DFT results

When a neutral Ag-on-Ta antisite in TaCo4Ag (F-43m) (24-atom cell, from the pure elements) is calculated with N12 (remark: doubtful: it includes the strain energy of another functional's geometry), the E$_f$ is 2.18 eV. We ran OFR2 on a (101)-oriented surface of TiNb$_2$Ru$_3$ (P4/mmm) (thickness t = 11.6 Å) (remark: doubtful: it includes the strain energy of another functional's geometry) and found that its surface energy γ is 2.60 J m⁻². When Hf$_2$ZrW$_3$C$_6$ (C2/m) is calculated with r²SCAN-L, the N(E) within ~0.4 eV of E$_F$ is 0.285 states/eV per atom. When ordered HfTe$_{0.5}$Se$_{3.5}$ (Pm) is calculated with DFT-PBEsol, the average volume per atom is 24.5 Å³ per atom. When a neutral Pt vacancy (site 2 of 4) in Pt9AuCu2 (P4/mmm) (48-atom cell) is calculated with DFT-PBEsol, the N(E) within ~0.4 eV of E$_F$ is 0.946 states/eV per atom. We ran DFT (r2SCAN) on BaMg2 (P63/mmc) and found that its enthalpy of formation is -0.09 eV per atom. In the lab, it shows a formation enthalpy of -6.4 kJ/mol (MgZn2 type (C14), 298 K). When wurtzite-derived Mg$_2$PN$_3$ is calculated with r²SCAN+rVV10, the computed maximum gap around the Fermi energy is 4.303 eV and the computed energy gap between occupied and unoccupied states is 4.303 eV. Experimentally, it has a band gap of 5.0 eV (powder, diffuse reflectance). When a (010)-oriented surface of Lu$_2$Zr$_2$O$_7$ (C2/m) (thickness t = 9.2 Å) is calculated with DFT (r2SCAN), the surface energy γ is 1.36 J m⁻². We ran DFT (r2SCAN) on neutral Nb on the Be site (12-fold site) in Be$_{12}$Nb (I4/mmm) (Nb-rich limit, 52-atom supercell) and found that its E$_f$ is 3.94 eV. We ran DFT (LDA) on a sheet of Sn2O3 (C2/m) (2 layers) and found that its energy of cleavage is 0.55 J m⁻². We ran DFT (r2SCAN) on Sc5Sb3S (P-31m) and found that its N(E) within ~0.4 eV of E$_F$ is 0.681 states/eV per atom. When the (100) surface of TiCu8 (I4/mmm) (7.7 Å film) is calculated with HSEsol, the N(E) within ~0.2 eV of E$_F$ is 0.441 states/eV per atom. When a neutral In vacancy (next to 6 In, 7 La and 1 Y) in La5YIn6 (C2/m) (24-atom cell) is calculated with hybrid DFT (HSE06), the N(E) within ~0.4 eV of E$_F$ is 0.563 states/eV per atom. We ran DFT-PBEsol on a thin film exposing the (010) face of CaMg$_2$Cu$_2$ (thickness t ≈ 9 Å (ordered-cell indices), In substitution at the outermost Mg sites) and found that its E$_{vac}$ − E$_F$ is 3.74 eV. We ran SevenNet-l3i5 (machine-learned potential) on TaRhNiCu (I-4m2) and found that its bulk elastic modulus is 180 GPa. When the (11-20) surface of LiTl2GaF6 (P-3m1) (11.7 Å film) is calculated with hybrid DFT (HSE06), the electron affinity is 2.08 eV. When Ir$_3$PtAl$_4$ (Pmmm) is calculated with DFT (r2SCAN), the mass density is 13.33 g/cm^3, the average nearest-neighbor distance ⟨d$_{NN}$⟩ is 2.600 Å and the mean Ir–neighbor distance (14 nearest neighbors) is 2.789 Å. When YScCSe (R3m) is calculated with DFT (r2SCAN), the lattice constant a is 3.610 Å and the unit cell dimension c is 19.41 Å. We ran AM05 on CaLaO$_4$ (Cm) and found that its N(E) within ~0.2 eV of E$_F$ is 0.994 states/eV per atom. We ran DFT (r2SCAN) on a vanadium atom occupying an In lattice site in CdIn$_2$O$_4$ (cadmium indate) (I4$_1$/amd) (on 1 of 8 sublattice sites) (remark: doubtful: the moment doesn't fit the electron count, so bands are partly filled on this k-mesh) and found that its total spin moment per cell is 1.889 Bohr magnetons and its largest atomic spin magnetic moment is 1.571 Bohr magnetons. When neutral interstitial C in Mg$_2$Rh$_4$SnGe (P4/mmm) (supercell size: 32 atoms) is calculated with hybrid DFT (HSE06), the N(E) within ~0.4 eV of E$_F$ is 0.372 states/eV per atom. When a Ga atom occupying a Ge lattice site in PdGeSe$_4$ (P-1) (on 1 of 6 sublattice sites) is calculated with HSE06+D3(BJ), the N(E) within ~0.4 eV of E$_F$ is 0.192 states/eV per atom. We ran MACE-MPA-0 (machine-learned potential) on Ta2NbCoWMo4 (Cm) and found that its bulk elastic modulus is 261 GPa. When a (11-20)-oriented surface of TlMnAsI$_6$ (P312) (thickness t = 14.6 Å) is calculated with DFT-PBEsol, the magnetic moment per atom is 0.56 μB/atom. When a (110)-oriented surface of Hf$_3$SiC (Cmcm) (thickness t = 13.0 Å) is calculated with DFT-PBEsol, the surface energy γ is 2.70 J m⁻². We ran hybrid DFT (HSE06) on Zn$_2$Sn$_2$NAs$_3$ (C2) and found that its computed maximum gap around the Fermi energy is 0.359 eV and its computed energy gap between occupied and unoccupied states is 0.359 eV. We ran hybrid DFT (HSE06) on a (11-20)-oriented surface of CdSnS$_2$ (P6$_3$mc) (thickness t = 6.0 Å) and found that its electron affinity is 3.00 eV. When Ag2ZnBr4 (P-42m) is calculated with BLYP, the elastic Debye temperature θ$_D$ is 107.5 K. We ran DFT-PBEsol on Sr$_2$Pd$_2$Ga (C2/c) and found that its N(E) within ~0.2 eV of E$_F$ is 0.356 states/eV per atom, its polycrystalline shear modulus in the Voigt-Reuss-Hill approximation is 26.25 GPa, its VRH-averaged elastic modulus E is 68.47 GPa, its ν$_{VRH}$ is 0.304, its v$_L$ (polycrystal) is 3.776 km s⁻¹ and its transverse sound velocity v$_t$ of the polycrystalline aggregate is 2.004 km s⁻¹. We ran PET-MAD-S 1.6+D3(BJ) (machine-learned potential) on Sn$_3$Cd$_2$S$_5$ (C2/m) and found that its average volume per atom is 22.5 Å³ per atom. We ran HISS on a (110)-oriented surface of In$_3$NP$_2$ (Cmc2$_1$) (thickness t = 11.5 Å) and found that its VBM depth below vacuum is 5.87 eV. We ran DFT (r2SCAN) on the (100) surface of CaPd2PAs (I4mm) (4.2 Å film) and found that its E$_{vac}$ − E$_F$ is 3.90 eV.